* C15 ThOs2: r2SCAN meta-GGA Fermi velocity 2.47 10⁵ m/s
* Tl2CdGeTe4 [No. 121]: r²SCAN+rVV10 net moment 0.00 μB per atom
* Mg2IrSi [No. 194]: r2SCAN meta-GGA resistivity at 300 K of a square wire 8 nm wide in r2SCAN 15.4 μΩ cm
* Li2HF [No. 166]: r²SCAN, quasi-harmonic to first order mean linear thermal expansion at 300 K by r2SCAN 37.3 10⁻⁶/K, mean Grüneisen parameter at 300 K by r2SCAN 1.54, thermal pressure coefficient at 300 K by r2SCAN 5.22 MPa/K
* KLiBr2 [No. 36]: r2SCAN meta-GGA volume 29.4 Å³ per atom
* AgBiSeBr2 [No. 63]: r²SCAN+D4 density 6.76 g/cm³, energy above competing phases 2 meV/atom
* YbHCl [No. 129]: HSE06 hybrid DFT calculated band gap 2.57 eV
* Cs4LuSc3O8 [No. 194]: r2SCAN meta-GGA volume 16.5 Å³ per atom
* In3AsSe3 [No. 160]: HSE06+D3 energy of formation -0.51 eV per atom
* Cu4TiTe4 [No. 215]: a calculation of effective masses (r²SCAN on HSE06's structure, without spin-orbit coupling) hole mass in the lightest direction 0.757 mₑ, hole mass in the heaviest direction 0.757 mₑ, holes' distance to the next band at their edge 0.00 eV
* copper silver selenide [No. 63]: HSE06 hybrid DFT net moment 0.00 μB per atom
* Sr3Au2Te2 [No. 166]: r2SCAN meta-GGA volume 32.6 Å³ per atom
* RbPtTl [No. 11]: r2SCAN meta-GGA energy of formation -0.23 eV per atom
* NaCa2N [No. 166]: r²SCAN+rVV10, for the best-conducting or the mean polarisation photon energy at which transitions between bands give an ε2 of 1 for the best-conducting or the mean polarisation 2.04 eV, energy of the lowest plasmon for the best-conducting or the mean polarisation 2.18 eV
* In(NO2)Cl2 [No. 63]: rev-vdW-DF2 net moment 0.00 μB per atom
* Hg2(OH)F3·H2O [No. 6]: GW (G0W0 from r²SCAN) calculated band gap 3.36 eV
* Sr5Pb3TeBr14 [Imm2]: HSE06+D3 energy of formation -1.83 eV per atom
* potassium calcium iodide [No. 62]: r²SCAN+rVV10 calculated least direct gap 3.82 eV
* MgCuGe [No. 129]: r2SCAN meta-GGA width of the clear window above the lowest plasmon 0.00 eV, width of the hyperbolic range of photon energy 0.00 eV, chroma C* 29, lightness L* 65, redness a* 29, yellowness b* -6
* NaTaTe2 [P63/mmc]: r²SCAN+rVV10 calculated least direct gap 0.97 eV
* fcc yttrium trihydride: r2SCAN meta-GGA volume 8.6 Å³ per atom [experiment: YH3 (P-3c1): volume = 9.57 Å³/atom (diffraction)]
* SrMg5SbAs3 [P3m1]: r²SCAN with spin-orbit coupling spin splitting at the valence edge in r2SCAN 0.000 meV, Rashba coefficient of the valence edge in r2SCAN 0.00 eV Å, spin splitting at the conduction edge in r2SCAN 0.000 meV, Rashba coefficient of the conduction edge in r2SCAN 0.02 eV Å, valley splitting of the valence edge in r2SCAN 0.000 meV
* KLu2Te6 [No. 99]: r²SCAN+rVV10 volume 30.8 Å³ per atom
* potassium hexafluorocobaltate(III) [No. 225]: r²SCAN+U energy of formation -2.72 eV per atom
* La3Ta2N6 [No. 139]: r2SCAN meta-GGA calculated band gap 0.00 eV
* potassium aluminate [No. 122]: r2SCAN meta-GGA net moment 0.00 μB per atom
* Y3Ir [No. 62]: r2SCAN meta-GGA density 7.01 g/cm³, energy above competing phases 2 meV/atom, cohesive energy 5.47 eV/atom, states at Fermi level 0.97 per eV per atom
* cubic antiperovskite Ba3SnN: r2SCAN meta-GGA energy of formation -0.68 eV per atom
* NaRe2O6 [No. 225]: r2SCAN meta-GGA resistivity at 300 K of a square wire 8 nm wide in r2SCAN 10.7 μΩ cm
* monocalcium aluminate [No. 5]: r2SCAN meta-GGA (remark: without LO-TO splitting) top optical phonon 913 cm⁻¹
* CuHgSCl [No. 10]: PET-MAD, harmonic, on a structure that the potential relaxed and DFT didn't lowest optical phonon at Γ (negative if imaginary) by a learned potential 25 cm⁻¹, highest phonon at Γ without the LO shift by a learned potential 343 cm⁻¹, lowest phonon among the waves that double the cell (negative if imaginary) by a learned potential 16 cm⁻¹, most imaginary phonon (negative, or 0 if there is none) by a learned potential 0 cm⁻¹, top of the phonon spectrum by a learned potential 346 cm⁻¹, mean phonon frequency by a learned potential 147 cm⁻¹
* CeNi4Ga [Cmmm]: DFT (PBEsol) density 8.96 g/cm³, states at Fermi level 0.95 per eV per atom